Calculations on MoCo in Pmma, orthorhombic with DFT-r2SCAN yield a frequency of the lowest Γ-point optical mode (negative values denote imaginary frequencies) of 88.25 1/cm.
With AFQMC, we obtain for CsInBr2 in R-3m, rhombohedral a cohesive energy Ec of 2.937 eV per atom.
Calculations on bromosilane (SiH3Br) in Pmn21, orthorhombic with PET-MAD-S 1.6+D3(BJ) (machine-learned potential) yield a cell volume per atom of 19.0 Å^3/atom.
With DFT-r2SCAN, we obtain for MnCuGa in P63/mmc, hexagonal (+2.4% biaxial (11-20) strain at constant perpendicular cell length) a magnetization M of 1.24 μB/atom.
With DFT-r2SCAN, we obtain for Hf2C in P-31m a formation energy per atom of -0.67 eV per atom.
Calculations on Cd3ZnS2Te2 in R3m, rhombohedral with Stillinger-Weber (force field) yield a Voigt–Reuss–Hill shear modulus of 27.65 GPa, an E_VRH of 70.79 GPa, an elastic constant C11 of 88.88 GPa, an elastic constant C12 of 33.75 GPa, an elastic constant C13 of 34.13 GPa and an elastic constant C33 of 102.6 GPa.
With DFT-PBEsol, we obtain for La3In2Al in P-3m1 (remark: without LO-TO splitting) a highest phonon wavenumber at q = 0 (without LO–TO splitting) of 205 1/cm.
Calculations on ZrIr2SSe5 in Cm, monoclinic (at p = 3 GPa) with optPBE-vdW yield a cell volume per atom of 20.9 Å^3/atom.
With DFT-HSE06, we obtain for ScInN2 in P4/nmm a computed bandgap energy of 1.55 eV.
Calculations on Zn2Y in Fd-3m, cubic with DFT-r2SCAN yield a formation energy per atom of -0.39 eV per atom. In the lab, Zn2Y (Imma) shows a formation enthalpy of -143.8 kJ/mol (powder, 298 K, zinc vapour pressure by dew point).
With OFR2, we obtain for WMoRuPt in Pmmm, orthorhombic (keeping the NbMoRuPt lattice) a computed bandgap energy of 0.00 eV.
With AM05, we obtain for ScZn2SbS6 in R3, rhombohedral a me* of 0.57 mₑ.
With DFT-HSE06, we obtain for Fe2CoZn in P4mm a formation energy per atom of -0.07 eV per atom.
With DFT-PBEsol, we obtain for calcium indate (CaIn2O4) in Cmcm, orthorhombic a Voigt–Reuss–Hill shear modulus of 65.70 GPa, an E_VRH of 171.5 GPa, a Poisson's ratio (Hill) of 0.305, a longitudinal sound velocity vl (polycrystalline) of 6.101 km/s and a polycrystalline transverse sound velocity of 3.232 km/s.
With PET-OMAD-S (machine-learned potential), we obtain for Zr2Ti in I4/mmm, tetragonal a cell volume per atom of 20.1 Å^3/atom.
Calculations on L12 Pt3In with DFT-r2SCAN yield an intrinsic resistivity at 300 K of 21.6 uOhm cm.
Calculations on YCrF6 in R-3, rhombohedral (biaxially strained by -1.5% in the (0001) plane) with DFT-HSE06 yield a cell volume per atom of 16.5 Å^3/atom.
Calculations on Cu2Pb3Se2Te3 in R3m with r²SCAN+rVV10 yield a DOS near EF (about ±0.2 eV) of 0.496 states/eV per atom.
With DFT-r2SCAN, we obtain for ZnPbSn2P3Sb in P1, triclinic (biaxially strained by +1% in the (100) plane) (remark: without LO-TO splitting) a highest phonon wavenumber at q = 0 (without LO–TO splitting) of 329 1/cm.
Calculations on TiTeSe2S2 in P-1, triclinic (biaxially strained by +1.2% in the (100) plane) with HSE03 yield a computed minimum direct energy gap of 0.461 eV.
With DFT-HSE06, we obtain for Sr2CaSSe2 in C2/c, monoclinic a computed bandgap energy of 3.11 eV.
Calculations on TaNbAsSb in Pmm2, orthorhombic with DFT-HSE06 yield a formation energy per atom of -0.45 eV per atom.
Calculations on LaPdSn in P-6m2, hexagonal with MACE-MPA-0 (machine-learned potential) yield a formation energy per atom of -0.92 eV per atom.
With DFT-r2SCAN, we obtain for Ca2Al7GaO14 in P1, triclinic a me* of 0.43 mₑ.
With WC, we obtain for SrRhGa6 in P4/mmm, tetragonal a DOS near EF (about ±0.2 eV) of 0.323 states/eV per atom.
Calculations on FeO in Cmcm with DFT-r2SCAN (remark: doubtful: the run may have ended in a false, metastable or unconverged electronic or spin state) yield a DOS near EF (about ±0.4 eV) of 0.643 states/eV per atom and a largest normal-mode wavenumber at the simulation cell's Brillouin-zone center of 501.7 1/cm.
Calculations on ordered Cs0.5K0.5S in Imm2, orthorhombic with DFT-PBEsol yield a formation energy per atom of -0.94 eV per atom.
With MS-PBEl, we obtain for LaIr in R-3m, rhombohedral (remark: doubtful: the average over energy may be far from the value at the Fermi level itself, and can even change the other way) a DOS near EF (about ±0.2 eV) of 0.826 states/eV per atom.
Calculations on ScSnTe in P4/nmm, tetragonal (at p = 2 GPa) with PET-OMat-S (machine-learned potential) (remark: without LO-TO splitting) yield a highest phonon wavenumber at q = 0 (without LO–TO splitting) of 203 1/cm.
With PBEsol+DMFT, we obtain for VZr2Se5S in Cm, monoclinic a computed bandgap energy of 0.00 eV.
With GW (G₀W₀@r²SCAN), we obtain for Pd2Cl5F3 in Cm (remark: doubtful) a computed bandgap energy of 1.34 eV.
With MACE-MPA-0 (machine-learned potential), we obtain for Pb4O2SBr2 in C2/m a cell volume per atom of 26.6 Å^3/atom.